Simulation summary

SevenNet-l3i5 (machine-learned potential) gives ordered In0.4Ga0.6P (R3m) (remark: without LO-TO splitting) a highest-frequency Γ mode without LO–TO splitting of 344 cm⁻¹.
rigid-ion Morse (force field) gives ZnSiO3 (Imm2) (started as Imm2) (remark: without LO-TO splitting) a highest-frequency Γ mode without LO–TO splitting of 972 cm⁻¹.
SevenNet-l3i5+D3(BJ) (machine-learned potential) gives Cl8 Sc1 V1 (P2) (remark: without LO-TO splitting) a highest-frequency Γ mode without LO–TO splitting of 411 cm⁻¹.
PET-OMat-S (machine-learned potential) predicts that Sn1 Ti2 Zn1 (Pmmm) (at 4.5 gigapascals) (remark: without LO-TO splitting) has a highest-frequency Γ mode without LO–TO splitting of 266 cm⁻¹.
MACE-MPA-0 (machine-learned potential) predicts that CdHgS2 (P-4m2) (+2% uniaxial strain along [110]) (remark: without LO-TO splitting) has a highest-frequency Γ mode without LO–TO splitting of 253 cm⁻¹.
rigid-ion Morse (force field) predicts that Ba3 O9 Sn1 Ti2 (P4/mmm) (remark: without LO-TO splitting) has a highest-frequency Γ mode without LO–TO splitting of 705 cm⁻¹.
PET-OMat-S (machine-learned potential) predicts that MnFeCo6 (P4/mmm) (remark: without LO-TO splitting) has a highest-frequency Γ mode without LO–TO splitting of 276 cm⁻¹.
PBE gives ordered Sc0.25In0.75N (Pm-3m) ((001)-plane biaxial strain: -1.5%) (remark: without LO-TO splitting) a highest-frequency Γ mode without LO–TO splitting of 505 cm⁻¹.
Experiment gives Cu2O (Pn-3m) a highest zone-centre phonon of 605 cm⁻¹ (cuprite, single crystal, infrared reflectance with Kramers-Kronig transformation). PBEsol+D3(BJ) gives cuprite cuprous oxide (remark: without LO-TO splitting) a highest-frequency Γ mode without LO–TO splitting of 689 cm⁻¹.
PBE+D3(BJ) predicts that ordered Mo0.5W0.5S2 (P-6m2) ((0001)-plane biaxial strain: -2%) (remark: without LO-TO splitting) has a highest-frequency Γ mode without LO–TO splitting of 475 cm⁻¹.
PBEsol gives In3AlO6 (R3) (-3.6% biaxial strain in the (0001) plane, other dimensions held) (remark: without LO-TO splitting) a highest-frequency Γ mode without LO–TO splitting of 708 cm⁻¹.
SevenNet-0 (machine-learned potential) gives Ni2Pt2GeSi3 (Pm) (remark: without LO-TO splitting) a highest-frequency Γ mode without LO–TO splitting of 358 cm⁻¹.
SevenNet-0 (machine-learned potential) predicts that Br1 P1 Tl2 (P4/mmm) (remark: without LO-TO splitting) has a highest-frequency Γ mode without LO–TO splitting of 98 cm⁻¹.
MACE-MPA-0 (machine-learned potential) predicts that ordered CuTe0.5Se0.5 (P-6m2) ((0001)-plane biaxial strain: -3%) (remark: doubtful: it relaxed to a cell whose proportions differ from the given one's by over 8%; without LO-TO splitting) has a highest-frequency Γ mode without LO–TO splitting of 139 cm⁻¹.
In experiments on BaTiO3 (P4mm), the highest zone-centre phonon is 515 cm⁻¹ (single crystal, Raman). SevenNet-l3i5+D3(BJ) (machine-learned potential) predicts that tetragonal barium titanate (P4mm) (remark: without LO-TO splitting) has a highest-frequency Γ mode without LO–TO splitting of 532 cm⁻¹.
PET-OMat-S (machine-learned potential) predicts that Ga1 In5 Sb6 (P3m1) (remark: without LO-TO splitting) has a highest-frequency Γ mode without LO–TO splitting of 187 cm⁻¹.